Calculated properties

When tetragonal MgZr$_2$Ga$_2$ in No. 127 is calculated with DFT (r2SCAN), the magnetic moment is 0.0 μB per atom.
As measured, CaMnO3 (Pnma) has a bulk modulus of 171 GPa (orthorhombic perovskite, powder, angle-dispersive XRD under pressure). When perovskite calcium manganite in No. 62 is calculated with r2SCAN+U, the bulk modulus is 194 GPa.
In the lab, LiAlO2 (P41212) shows a thermal conductivity of 13.5 W/(m K) (300 K, experimental value quoted from Ortiz et al.). We ran Boltzmann equation in PET-OMat, on a structure that the potential relaxed and DFT didn't on rhombohedral lithium aluminate (LiAlO$_2$) in No. 166 (temperature: 300) and found that its share of the lattice thermal conductivity that is tunnelling between modes at 300 K by the Boltzmann equation in a learned potential is 3.04 %, its share of the heat-carrying phonons' scattering that is by four-phonon collisions at 300 K by the Boltzmann equation in a learned potential is 19.5 %, its free path beyond which half of the heat is carried at 300 K by the Boltzmann equation in a learned potential is 11.0 nm, its lattice thermal conductivity along a at 300 K by the Boltzmann equation in a learned potential is 20.90 W/(m K), its lattice thermal conductivity along b at 300 K by the Boltzmann equation in a learned potential is 20.90 W/(m K) and its lattice thermal conductivity along c at 300 K by the Boltzmann equation in a learned potential is 8.36 W/(m K).
When the (11-2) surface plane of monoclinic Co$_3$Ni$_7$ in No. 12 is calculated with DFT (r2SCAN), the work function is 5.0 eV.
When monoclinic SrHfGeO$_5$ in No. 15 is calculated with PBE0, the magnetic moment is 0.0 μB per atom.
When the (20-1) surface of LiWP2O7 in C2 is calculated with r2SCAN+U (remark: may be polar), the surface energy is 1.1 J/m².
We ran DFT (r2SCAN) on cubic Fe$_5$Co$_3$ in No. 229 and found that its formation energy is -0.2 eV per atom.
When cubic La$_2$Rh$_6$B in No. 225 is calculated with DFT (r2SCAN), the shear modulus is 61 GPa and the Young's modulus is 162 GPa.